DFT results

With r2SCAN, we obtain for Mn2Fe2Co [R-3m, #166] an atomic volume of 10.1 A^3/atom. With PBEsol, we obtain for Zr4C2NO [Cmmm] an atomic volume of 12.3 A^3/atom. With PET-OMat-S (machine-learned potential), we obtain for Ni3Pd3C2 [C2, #5] an atomic volume of 11.6 A^3/atom. Calculations on BaAuIn3 [I4mm, #107] with r2SCAN yield an atomic volume of 27.9 A^3/atom. Calculations on BaPdSn [P213, #198] with SevenNet-0 (machine-learned potential) yield an atomic volume of 31.4 A^3/atom. With PBEsol, we obtain for RuZn3 [I4/mmm, #139] an atomic volume of 13.3 A^3/atom. In the lab, RuZn3 (I4/mmm) shows a volume of 13.80 Å³/atom (293 K, diffraction). With PET-OMat-S (machine-learned potential), we obtain for CdHgZnSe3 [Cm, #8] an atomic volume of 27.9 A^3/atom. Calculations on samarium sesquisulfide [Pnma, #62] with MACE-MPA-0 (machine-learned potential) yield an atomic volume of 23.1 A^3/atom. With r²SCAN+rVV10, we obtain for Ta6FeRu [C2/m, #12] an atomic volume of 16.2 A^3/atom. Calculations on Mn2Fe10CoNi [Amm2, #38] with MACE-MPA-0 (machine-learned potential) yield an atomic volume of 11.4 A^3/atom. Calculations on Y3CuZnAg [I4/mmm, #139] with PET-OMAD-S (machine-learned potential) yield an atomic volume of 21.6 A^3/atom. With MACE-MPA-0 (machine-learned potential), we obtain for Ca6Cu2N4SO [I4/mmm] an atomic volume of 16.5 A^3/atom. With PBEsol, we obtain for Fe2CoPtNi2 [P4mm] an atomic volume of 11.6 A^3/atom. Calculations on Pt3PdNi2Si6 [Pmm2, #25] with HSE06 yield an atomic volume of 13.4 A^3/atom. Calculations on ZrRu2Si2 [I4/mmm, #139] with MS-PBEl yield an atomic volume of 15.5 A^3/atom. With PET-OMAD-S (machine-learned potential), we obtain for K2SnSeTe [P21/m, #11] an atomic volume of 38.3 A^3/atom. Calculations on TeSeF [P-1, #2] with SCAN+rVV10 yield an atomic volume of 21.8 A^3/atom. With PBEsol, we obtain for MoIr8 [I4/mmm, #139] an atomic volume of 14.1 A^3/atom. With PET-MAD-S 1.6 (machine-learned potential), we obtain for Zn5SeTe4 [Cm, #8] an atomic volume of 27.3 A^3/atom. Calculations on AgMnO2 [C2/m, #12] with HSE06 (remark: not the ground state) yield an atomic volume of 12.7 A^3/atom. Calculations on H4NCl phase III with r2SCAN yield an atomic volume of 9.3 A^3/atom. Calculations on Sr3NBi [Pm-3m, #221] with r2SCAN yield an atomic volume of 28.6 A^3/atom. Calculations on Hf2Nb2CN2 [Imm2, #44] with PBEsol yield an atomic volume of 12.6 A^3/atom. Calculations on TaAg [Pm-3m, #221] with SCAN yield an atomic volume of 17.2 A^3/atom.